Computed values

L12 Pd$_{3}$Fe (No. 221), -1.2% biaxial strain in the (001) plane; GGA-PBEsol; total magnetic moment per atom 1.1 μB/atom [experiment: unstrained Pd3Fe (Pm-3m): saturation moment per atom 1.09 μB (experimental moment per formula unit)]